Simulation summary

compound & space group & case & method & remark & result & measured \\
\hline
rhombohedral ordered TiS$_{1.75}$Se$_{0.25}$ & R3m, rhombohedral & - & PET-OMAD-S (machine-learned potential) & - & lowest zone-center optical phonon frequency (negative if imaginary) 96.42 cm-1 & - \\
trigonal ordered Sn$_{0.25}$Ge$_{0.75}$O$_2$ & P3m1, trigonal & in the unit cell of SnSi$_3$O$_8$ & PBE0@PBE & - & computed minimum direct energy gap 5.870 eV & - \\
hcp Ir & - & - & PBEsol & without LO-TO splitting & highest phonon wavenumber at q = 0 (without LO–TO splitting) 215 cm-1 & - \\
monoclinic Ag$_2$CO$_3$ & - & -0.8% axial strain in the [010] direction & PBEsol & - & CBM effective mass 0.81 m₀ & - \\
tetragonal Ir4 Li8 Mg1 Mn3 & P$\bar{4}$2m, tetragonal & - & PBE & - & largest single-site spin moment (m$_{max}$) 3.310 μB & - \\
cubic Co1 Si1 V1 & F$\bar{4}$3m, cubic & - & r2SCAN & - & lattice parameter a 5.381 Å; density 5.880 g/cm3; mean nearest-neighbour distance 2.330 Å & - \\
WO2 & R3m & - & rev-vdW-DF2 & - & polycrystalline shear modulus in the Voigt-Reuss-Hill approximation 62.86 GPa; Hill-averaged Young's modulus 158.2 GPa; C11 527.9 GPa; C12 174.7 GPa; C13 13.03 GPa & - \\
trigonal ordered Mg$_{0.5}$Cd$_{0.5}$Te & P3m1, trigonal & +3% axial strain in the [11$\bar{2}$0] direction & GLLB-SC & - & computed minimum direct energy gap 2.321 eV & - \\
trigonal Fe1 Ni1 Pt1 & P3m1, trigonal & - & LDA & - & magnetic moment 1.21 μ_B/atom & - \\
Sr2ZrSnO6 & Fm-3m & - & rigid-ion Morse (force field) & - & volume per atom 13.9 Å³/atom & - \\
tetragonal Ga3 Zr1 & I4/mmm, tetragonal & - & r2SCAN & - & volume per atom 17.2 Å³/atom & volume = 17.21 Å³/atom (diffraction) \\
tetragonal O12 Se1 W3 & P4, tetragonal & - & WC & - & computed E$_g$ 0.00 eV & - \\
Al2PAs & P-4m2 & - & GW (G0W0@PBE) & - & computed minimum direct energy gap 2.115 eV & - \\
tetragonal Fe1 O6 Sb1 V1 & P4$_2$nm, tetragonal & - & PBE+U & - & largest single-site spin moment (m$_{max}$) 4.320 μB & - \\
tetragonal Ca2 Cl7 Rb3 & I4/mmm, tetragonal & - & mBJ & - & CBM effective mass 1.00 m₀ & - \\
rhombohedral Fe1 Hf1 O3 & R$\bar{3}$, rhombohedral & - & PBE & doubtful & density of states within about 0.2 eV of the Fermi energy 0.387 states/eV per atom; spin polarization around the Fermi energy -100 % & - \\
tetragonal Br1 F1 Sr1 & P4/nmm, tetragonal & in the unit cell of SrFCl & B3LYP & - & computed E$_g$ 6.63 eV & - \\
orthorhombic C1 N3 V4 & Pmmm, orthorhombic & - & MACE-MPA-0 (machine-learned potential) & without LO-TO splitting & highest phonon wavenumber at q = 0 (without LO–TO splitting) 593 cm-1 & - \\
tetragonal Al2 Cu1 Ta1 & I4/mmm, tetragonal & - & PBE & - & density 7.945 g/cm3; mean nearest-neighbour distance 2.696 Å; lattice parameter a 3.812 Å; c lattice constant 8.585 Å; average distance from the Cu site to its 12 nearest neighbors 2.812 Å & - \\
monoclinic As3 Ga2 In4 P3 & Cm, monoclinic & - & PET-MAD-S 1.6 (machine-learned potential) & - & K$_0$ 63 GPa & - \\
Ag2TeO3 & C2/m & -3% uniaxial strain along [100] & PBEsol & - & strain energy 1.326 meV/atom; tension-positive uniaxial stress -0.689 GPa & - \\
monoclinic Fe1 Rb1 Te2 & C2/c, monoclinic & - & PBE & - & volume per atom 36.3 Å³/atom & - \\
ZnGeN2 & R3m & - & RPBE & - & K$_0$ 127 GPa & - \\
siderite (FeCO$_3$) & - & (0001) plane strained biaxially by +1.6%, remaining dimensions unchanged & PBEsol & - & magnetic moment 0.80 μ_B/atom & - \\
W2Mo2SeTe7 & P3m1 & - & rev-vdW-DF2 & - & hole effective mass (harmonic mean over directions) 1.308 m₀ & - \\
TaV2MoCN3 & P3m1 & -2.4% biaxial strain in the (0001) plane & MACE-MPA-0 (machine-learned potential) & - & volume per atom 9.5 Å³/atom & - \\
Na5AuO2S & P4/mmm & -2.4% biaxial strain in the (001) plane & PBE & - & lattice parameter a 4.481 Å; c lattice constant 8.661 Å; density 3.589 g/cm3; mean nearest-neighbour distance 2.269 Å; shortest center-to-vertex distance in the S coordination polyhedron 3.008 Å; longest S–neighbour distance in the first coordination sphere 3.169 Å & - \\
hexagonal S2 Sn1 Zn1 & P$\bar{6}$m2, hexagonal & at 0.5 GPa & LDA & - & hole effective mass (harmonic mean over directions) 1.125 m₀ & - \\
cubic Cl6 Cu1 Rb2 Sb1 & Fm$\bar{3}$m, cubic & - & optB88-vdW & - & CBM effective mass 0.36 m₀ & - \\
rhombohedral La1 N5 Y4 & R$\bar{3}$m, rhombohedral & (0001) plane strained biaxially by +2%, remaining dimensions unchanged & PBE & - & mean nearest-neighbour distance 2.516 Å; shortest center-to-vertex distance in the La coordination polyhedron 2.612 Å; longest La–neighbour distance in the first coordination sphere 2.612 Å & - \\
2H-AgInO2 & P63/mmc & -2% biaxial strain in the (0001) plane & PBE & - & lowest zone-center optical phonon frequency (negative if imaginary) 27.25 cm-1 & - \\
BP & - & sheet & HSE06 & - & E$_{vac}$ − E$_{CBM}$ 4.06 eV & - \\